- orthorhombic Mo<sub>3</sub>WTe<sub>8</sub> (space group Imm2): vdW-DF-cx theoretical band gap 0.7 eV
- monoclinic Cd<sub>3</sub>S<sub>2</sub>Se (space group C2), at the lattice parameters of Hg<sub>3</sub>S<sub>2</sub>Se: PBE+D4 theoretical band gap 0.2 eV
- sphalerite-type cadmium telluride: WC theoretical band gap 0.6 eV; vs expt.: band gap 1.5 eV (bulk)
- beta-silicon carbide: GW (G₀W₀@PBE) theoretical band gap 2.2 eV; vs expt.: band gap 2.3 eV
- rutile TiO2 (space group P42/mnm): PBEsol0 theoretical band gap 4.0 eV; vs expt.: band gap 3.0 eV (rutile, direct)
- hexagonal AgLaO<sub>2</sub> (space group P6<sub>3</sub>/mmc): DFT (r2SCAN) theoretical band gap 3.1 eV
- trigonal Sn<sub>4</sub>Ge<sub>2</sub>Se<sub>3</sub>Te<sub>3</sub> (space group P3m1): DFT (LDA) (remark: doubtful: the gap is so narrow that the bands may be crossed or inverted) theoretical band gap 0.1 eV
- tetragonal SnZnO<sub>2</sub> (space group P4mm): PBE+D3(BJ) theoretical band gap 1.5 eV
- CdZn2Te3 (space group P3m1), -1% uniaxial strain along [1-100]: DFT (LDA) theoretical band gap 0.9 eV
- HfSi3O8 (space group R3m): hybrid DFT (HSE06) theoretical band gap 6.1 eV
- hexagonal Laves phase Os<sub>2</sub>Y, -4.5% biaxial strain parallel to (0001), zero out-of-plane strain: DFT (r2SCAN) theoretical band gap 0.0 eV; vs expt.: unstrained Os2Y (C14, P63/mmc): band gap 0 eV (a metal, no gap)
- NbReS<sub>2</sub>Te<sub>2</sub>, sheet: DFT-PBEsol theoretical band gap 0.8 eV
- magnesium metagermanate ilmenite, uniaxial [11-20] strain of -0.75%: HSE06@PBE theoretical band gap 6.1 eV; vs expt.: unstrained MgGeO3 (Pbca): optical gap 5.68 eV (polycrystal, 295 K, diffuse reflectance)
- rhombohedral mercury(II) chloride (space group R-3m): vdW-DF-C09 theoretical band gap 2.2 eV; vs expt.: HgCl2 (Pnma): band gap 4.4 eV
- Pt2Mo-type Ni<sub>2</sub>V, -3% uniaxial deformation along [010], cell otherwise fixed: optB88-vdW theoretical band gap 0.0 eV
- orthorhombic Ga<sub>3</sub>PAsSb (space group Imm2), at the lattice parameters of Al<sub>3</sub>PAsSb: hybrid DFT (HSE06) theoretical band gap 1.0 eV
- orthorhombic Zr<sub>5</sub>SrBa<sub>4</sub>O<sub>15</sub> (space group Cmmm): HSE06@PBE theoretical band gap 5.0 eV
- hexagonal copper gallium disulfide (space group P6<sub>3</sub>/mmc): hybrid DFT (HSE06) theoretical band gap 1.5 eV; vs expt.: CuGaS2 (chalcopyrite, I-42d): band gap 2.43 eV
- monoclinic NiPdSi<sub>2</sub> (space group P2<sub>1</sub>/m), biaxial ε<sub>∥</sub> = -1.5%, (001) plane: WC theoretical band gap 0.0 eV
- rhombohedral InSc<sub>4</sub>N<sub>5</sub> (space group R-3m), biaxial ε<sub>∥</sub> = +2%, (0001) plane: DFT-PBEsol theoretical band gap 0.4 eV
- tetragonal silver(I,III) oxide (space group P4<sub>2</sub>/mmc), biaxial ε<sub>∥</sub> = +0.75%, (001) plane: DFT (r2SCAN) theoretical band gap 0.0 eV; vs expt.: unstrained AgO (P21/c): band gap 1.1 eV (upper end of a quoted experimental range)
- monoclinic PtHfS<sub>2</sub>Se<sub>2</sub> (space group P2/m), strained +2.25% in shear between [001] and [010]: DFT (LDA) theoretical band gap 0.3 eV
- CoSbS (space group P213), -2.4% biaxial strain in the (001) plane: PBE0 theoretical band gap 1.9 eV; vs expt.: unstrained CoSbS (Pbca): band gap 0.62 eV (single crystal, 10 K, absorption edge in optical conductivity)
- monoclinic Zr<sub>3</sub>HfC<sub>4</sub> (space group C2/m): revPBE theoretical band gap 0.0 eV